Computed values

With PBEsol, we obtain for AlGaPSb (I2_12_12_1, #24) a lowest ω_opt(Γ) (< 0 if imaginary) of 76.20 1/cm. Calculations on Cu2Mo (I4/mmm, #139) with PBEsol yield a formation energy from the elements of 0.2 eV/atom. Calculations on Ba2O3Zn (C2/c, #15) with PBEsol yield a formation energy from the elements of -2.3 eV/atom. Calculations on ZrGeO4 (I41/amd) (+1% biaxial strain in the (001) plane, other dimensions held) with DD-r2SCANH yield a calculated band gap Eg of 7.3 eV. With PBEsol, we obtain for L10 VIr (P4/mmm) (+0.5% biaxial strain in the (100) plane) a DOS within ~0.2 eV of EF of 1.088 states/eV per atom, a mean Fermi velocity ⟨vF⟩ of 4.503 10⁵ m/s, a strain energy per atom of 1.280 meV per atom and a ⟨σ∥⟩ (tension positive) of 2.958 GPa. Calculations on NbV4 (R-3m, #166) with PBEsol yield a bulk resistivity × MFP, c direction of 4.668 10⁻¹⁶ Ω m², a polycrystalline Poisson's ratio ν (Hill average) of 0.420, a polycrystalline longitudinal elastic wave velocity vl of 5.739 km/s, a polycrystalline transverse sound velocity of 2.125 km/s and a ΘD (elastic) of 298.8 K. Calculations on Ag2MgS4Si (P-42m, #111) with mBEEF yield a formation energy from the elements of -0.7 eV/atom. Calculations on chalcopyrite copper indium telluride (applied [110]–[001] shear of +5.4%) with r2SCAN (remark: without LO-TO splitting) yield a maximum zone-center phonon frequency (no LO-TO splitting) of 172 1/cm. Calculations on zinc-blende CdSe (F-43m) (-1.6% uniaxial strain along [111]) with Stillinger-Weber (force field) yield a volume per atom of 27 A^3/atom. Experimentally, unstrained CdSe (P63mc) has a volume of 28.05 Å³/atom (diffraction). Calculations on CaO6Sc2Ti (R3, #146) with MACE-MPA-0 (machine-learned potential) yield a bulk modulus of 147 GPa. With PET-OMat-S+D3(BJ) (machine-learned potential), we obtain for Ga4In3P7 (R3m, #160) (remark: without LO-TO splitting) a maximum zone-center phonon frequency (no LO-TO splitting) of 377 1/cm. With MACE-MPA-0 (machine-learned potential), we obtain for CdHg2Te4Zn (Cm, #8) a volume per atom of 35 A^3/atom. With r2SCAN, we obtain for Mn2Fe2PdCo (P2/m) a volume per atom of 13 A^3/atom. Calculations on Cd2SeTe (I-42d, #122) (at p = 1 GPa) with RS-DDH yield a calculated lowest direct bandgap of 1.475 eV. With GFN1-xTB (tight binding), we obtain for Si3Sn (Cm, #8) (ε_biax = +1.5% in the (001) plane) a lowest ω_opt(Γ) (< 0 if imaginary) of 41.95 1/cm. With PBEsol, we obtain for AgInSTe (I2_12_12_1, #24) a lowest ω_opt(Γ) (< 0 if imaginary) of 18.23 1/cm, a directionally averaged lattice thermal conductivity κL at 300 K of 0.929 W/mK and a κl,avg (300 K, no isotope scattering) of 0.931 W/mK. With SCAN+rVV10, we obtain for Ca2SSe2Sr (Immm, #71) an excess enthalpy over a mechanical mixture of Immm Sr3SSe2 and Immm Ca3SSe2 of 14.20 meV per atom. With EV93, we obtain for BaSrHfS4 (P21/m) a calculated band gap Eg of 3.0 eV. Calculations on FeRhCu4 (Amm2) with HSE06 yield a volume per atom of 13 A^3/atom. Calculations on calcium fluorosilicate (Fm-3m, #225) with r2SCAN yield a formation energy from the elements of -3.8 eV/atom. Experiment gives CaSiF6 (tetragonal) a formation enthalpy of -2824 kJ/mol (298.15 K). With PBEsol, we obtain for NiPtSi4 (P4/mmm, #123) a DOS within ~0.4 eV of EF of 0.297 states/eV per atom, a highest Γ-point phonon frequency of the simulation cell of 422.1 1/cm and an excess enthalpy over a mechanical mixture of Fm-3m NiSi2 and Fm-3m PtSi2 of 27.57 meV per atom. Calculations on MgPdRhY (F-43m, #216) with LDA yield a DOS within ~0.2 eV of EF of 0.478 states/eV per atom and a mean Fermi velocity ⟨vF⟩ of 4.650 10⁵ m/s. Calculations on corundum-type vanadium(III) oxide (R-3c, #167) (ε_biax = -3.6% in the (10-10) plane, all other strains zero) with HSEsol yield a maximum atom-resolved spin moment of 1.605 μB, a strain energy per atom of 47.52 meV per atom and a ⟨σ∥⟩ (tension positive) of -23.05 GPa. When unstrained V2O3 (R-3c) is measured, the ordered moment is 1.2 μB (for V). With r2SCAN, we obtain for In2MgSSe3 (P1, #1) an orientationally averaged electronic relative permittivity εr,∞ of 5.596 and a directionally averaged long-wavelength refractive index of 2.365. Calculations on TiRu3C (Pm-3m) with r2SCAN yield a resistivity ρ at 300 K of 18 micro-ohm cm. With HSE06, we obtain for Cd3MgS2Se2 (R3m, #160) a lowest ω_opt(Γ) (< 0 if imaginary) of 31.51 1/cm. With r2SCAN, we obtain for IrO4Ta (I4_1md, #109) a volume per atom of 11 A^3/atom. With PBEsol, we obtain for Ge4PdPt (P4/mmm, #123) a calculated band gap Eg of 0.0 eV. Calculations on NbNi2Si2 (I4/mmm, #139) with LDA (remark: without LO-TO splitting) yield a maximum zone-center phonon frequency (no LO-TO splitting) of 561 1/cm. Calculations on Ti5W3 (P4/mmm) with HSE06 yield a formation energy from the elements of 0.1 eV/atom. With PET-OMat-S (machine-learned potential), we obtain for Ga3InP2Sb2 (C2, #5) a polycrystalline longitudinal elastic wave velocity vl of 4.452 km/s, a polycrystalline transverse sound velocity of 2.588 km/s and a ΘD (elastic) of 287.2 K. Calculations on PdTa3 (Pm-3n, #223) with PBEsol yield a DOS within ~0.2 eV of EF of 1.054 states/eV per atom, a polycrystalline shear modulus in the Voigt-Reuss-Hill approximation of 94.93 GPa, a Young's modulus (Voigt–Reuss–Hill average) of 249.4 GPa, an elastic stiffness c11 of 432.7 GPa, an elastic stiffness c12 of 118.8 GPa and an elastic stiffness c44 of 66.98 GPa.